Q: What does DFT (r2SCAN) give for the cubic HoIr₂Zr₃(331) surface in Fd3̄m?
A: The surface energy γ is 1.59 J/m^2.

Q: What does r2SCAN+U, scaled to measurement give for SrMgF4 in Cmc21?
A: The Mn²⁺ emission energy (r2SCAN+U) is 1.93 eV.

Task: estimate the DFT (r2SCAN) result for hexagonal LaP₂Pt₂Sr in P6₃/mmc.
Answer: shear modulus 47 GPa and Young modulus 121 GPa

Q: What does DFT (r2SCAN) give for the cubic GeHfNi₂(111) surface in Fm3̄m (nonmagnetic calculation)?
A: The work function is 4.85 eV.

Q: What does DFT (r2SCAN) give for Lu₂MnS₄ thiospinel?
A: The formation energy from the elements is -1.99 eV per atom.

Task: estimate the hybrid DFT (HSE06) result for orthorhombic Cu₂Hg₃S₄ in Pbcn.
Answer: calculated Eg (direct) 1.19 eV and calculated band gap including spin-orbit coupling 1.20 eV

Task: estimate the r2SCAN+rVV10 result for monoclinic Ag₂PbSTe₃Zn in Cm (remark: with most of the surface rearranged).
Answer: elongation of the equilibrium crystal shape 1.07, flatness of the crystal's equilibrium form 1.043, area fraction of the dominant facet family in the Wulff shape 15 %, area-averaged γ of the equilibrium crystal shape (ECS) 0.36 J/m^2, nanoparticle formation energy (size 5 nm) -0.117 eV per atom and Wulff shape sphericity Ψ 0.97

Task: estimate the r2SCAN+rVV10 result for rhombohedral ordered GeTe₀.₇₅Se₀.₂₅ in R3m.
Answer: formation energy from the elements -0.07 eV per atom

Task: estimate the DFT (r2SCAN) result for orthorhombic B₄Ta₂Ti in Immm.
Answer: mean atomic volume 10.1 Å³/atom

Q: What does r2SCAN+rVV10 give for Ca3MgSe4 in P4/mmm?
A: The mean atomic volume is 24.5 Å³/atom.

Q: What does DFT (r2SCAN) give for CuAl in Pm-3m (no spin)?
A: The mean atomic volume is 12.9 Å³/atom.
In the lab, CuAl (C2/m) shows a volume of 14.03 Å³/atom (diffraction).

Task: estimate the r2SCAN+U result for rhombohedral manganese orthotellurate (Mn₃TeO₆) in R3̄.
Answer: ρ_calc 5.28 g/cc and E_hull (compound itself excluded from the hull) 9 meV/atom
Experimentally, it has a density of 5.31 g/cm³ (Mg3TeO6 type, X-ray density).